{"formula": "rhombohedral LaLi2RbCl6", "sg": "R-3", "xc": "DD-RSH-CAM", "theoretical Eg (direct) [eV]": 8.973}
{"formula": "orthorhombic NbW5Ta6", "sg": "Immm", "case": "(001) plane strained biaxially by -1%", "xc": "r2SCAN", "distance from niobium to the furthest atom in its first coordination sphere [angstrom]": 2.837, "out-of-plane strain normal to (001) [%]": 1.108}
{"formula": "orthorhombic C4H10N2O4", "sg": "P212121", "xc": "PET-MAD-S 1.6+D3(BJ) (machine-learned potential)", "remark": "without LO-TO splitting", "ω_max(Γ) [cm⁻¹]": 3580}
{"formula": "Ni5Cu", "sg": "P-6m2", "case": "-0.75% biaxial strain in the (0001) plane", "xc": "PBEsol", "net magnetization [μB per atom]": 0.46}
{"formula": "Hf2PtGe", "sg": "P21/m", "case": "+1% biaxial strain in the (001) plane", "xc": "PBEsol", "mean atomic volume [A^3/atom]": 18.6}
{"formula": "tetragonal lanthanum diantimonide (LaSb2)", "sg": "P4/nmm", "measured": "LaSb2 (Cmce): formation enthalpy = -276 kJ/mol (300 K, direct-reaction isoperibol calorimetry)", "xc": "HSE06", "E_form [eV per atom]": -0.89}
{"formula": "ZrTe", "sg": "P-6m2", "xc": "optB88-vdW", "E_form [eV per atom]": -0.91}
{"formula": "monoclinic magnesium metagermanate (MgGeO3)", "sg": "P21/m", "measured": "MgGeO3 (R-3): highest zone-centre phonon = 722 cm⁻¹ (powder, Raman and infrared spectroscopy)", "xc": "MACE-MPA-0+D3(BJ) (machine-learned potential)", "remark": "without LO-TO splitting", "ω_max(Γ) [cm⁻¹]": 813}
{"formula": "tetragonal AlCu4La5", "sg": "P4/mmm", "xc": "r²SCAN+SOC", "E_form [eV per atom]": -0.17}
{"formula": "tetragonal Mg4Rb2Cs2Sb3As", "sg": "I4mm", "case": "lattice parameters set to Cs2K2Mg4Sb3As values", "xc": "r2SCAN", "C13 [GPa]": 13.50, "C33 [GPa]": 29.52, "C44 [GPa]": 7.58, "Voigt-Reuss-Hill Poisson ratio ν_VRH": 0.258, "aggregate compressional wave velocity VP [km s⁻¹]": 3.166, "polycrystalline transverse sound velocity [km s⁻¹]": 1.809}
{"formula": "C15 PuNi2", "sg": "Fd-3m", "xc": "PBEsol+SOC", "mean density of states in a window of roughly ±0.2 eV centred on EF [states/eV per atom]": 2.029, "maximum spin magnetic moment on a single atom [Bohr magnetons]": 4.352, "highest atom-resolved orbital moment mL in absolute value [Bohr magnetons]": 2.267}
{"formula": "rhombohedral Cr2Ti2HfN5", "sg": "R3m", "xc": "r2SCAN", "a-axis lattice constant [angstrom]": 3.042, "lattice parameter c [angstrom]": 36.28, "theoretical density [g/cc]": 7.680, "average distance from each atom to its closest neighbor [angstrom]": 2.112, "shortest Cr nearest-neighbour distance [angstrom]": 2.066, "distance from chromium to the furthest atom in its first coordination sphere [angstrom]": 2.131}
{"formula": "In6AlAs6Sb", "sg": "R3m", "xc": "SevenNet-l3i5 (machine-learned potential)", "mean atomic volume [A^3/atom]": 29.7}
{"formula": "tetragonal Ta8Ge", "sg": "I4/mmm", "xc": "r²SCAN+rVV10", "mean density of states in a window of roughly ±0.2 eV centred on EF [states/eV per atom]": 0.796}
{"formula": "tetragonal Ni6VSi", "sg": "P4/mmm", "xc": "PBEsol", "remark": "without LO-TO splitting", "ω_max(Γ) [cm⁻¹]": 312}
{"formula": "tetragonal Al3FeRu4", "sg": "P4/mmm", "case": "-2.25% axial strain in the [001] direction", "xc": "MS-PBEl", "theoretical E_gap [eV]": 0.00}
{"formula": "hexagonal TiW3Se8", "sg": "P-6m2", "xc": "r²SCAN-L", "theoretical E_gap [eV]": 0.00}
{"formula": "monoclinic SnGe2S3", "sg": "P21/m", "xc": "r²SCAN+rVV10", "E_form [eV per atom]": -0.37}
{"formula": "cubic perovskite caesium lead chloride", "xc": "PBEsol", "me* [m_e]": 0.25}
{"formula": "trigonal ZnHgMgS3", "sg": "P3m1", "xc": "PET-MAD-S 1.6+D3(BJ) (machine-learned potential)", "bulk elastic modulus [GPa]": 64}
{"formula": "cubic NbSn3N", "sg": "Pm-3m", "xc": "PBEsol", "mean atomic volume [A^3/atom]": 18.9}
{"formula": "hexagonal Mg3Ir2Sc3", "sg": "P-62m", "xc": "r2SCAN", "theoretical E_gap [eV]": 0.00}
{"formula": "triclinic C3S8", "sg": "P-1", "case": "pressurized to 1.5 GPa", "xc": "r²SCAN+D3(BJ)", "remark": "without LO-TO splitting", "ω_max(Γ) [cm⁻¹]": 1445}
{"formula": "cubic PdRuSc2", "sg": "Fm-3m", "xc": "PET-OMat-S (machine-learned potential)", "E_form [eV per atom]": -0.75}
{"formula": "tetragonal Ni2RhFe", "sg": "P4/mmm", "xc": "WC", "net magnetization [μB per atom]": 1.21}
{"formula": "rhombohedral NaBrF2", "sg": "R-3m", "xc": "PBEsol", "hole eff. mass (directional harmonic avg.) [m_e]": 1.289}
{"formula": "monoclinic Ge2C3", "sg": "C2/m", "xc": "r2SCAN", "theoretical density [g/cc]": 5.540, "average distance from each atom to its closest neighbor [angstrom]": 1.766, "a-axis lattice constant [angstrom]": 15.83, "b [angstrom]": 3.135, "lattice parameter c [angstrom]": 4.561, "interaxial angle β in the conventional cell [deg]": 106.2}
{"formula": "tetragonal Cu2ScLuO2Se2", "sg": "P4mm", "case": "-4.5% axial strain in the [110] direction", "xc": "HSE06", "onset of the high-absorption region (α ≥ 10/μm) [eV]": 3.005, "reflectance R at λ = 589 nm [%]": 24.33, "refractive index n (λ = 589 nm)": 2.946, "extinction coefficient k at 589 nm": 0.000, "refractive index n (λ = 193 nm)": 2.893, "extinction coefficient k at 193 nm": 1.422}
{"formula": "cubic perovskite thallium manganese trichloride", "sg": "Pm-3m", "xc": "PBEsol", "me* [m_e]": 1.35}
{"formula": "Zr3TiO8", "sg": "Cmmm", "xc": "PBE0", "theoretical Eg (direct) [eV]": 5.146}
{"formula": "triclinic Ga2CdZn3N2O4", "sg": "P1", "case": "-0.75% axial strain in the [100] direction", "xc": "r2SCAN", "distance from nitrogen to the furthest atom in its first coordination sphere [angstrom]": 2.174, "mean transverse strain ε_trans [%]": 0.224}
{"formula": "triclinic C6H12S2", "sg": "P-1", "xc": "HSEsol", "theoretical E_gap [eV]": 3.32}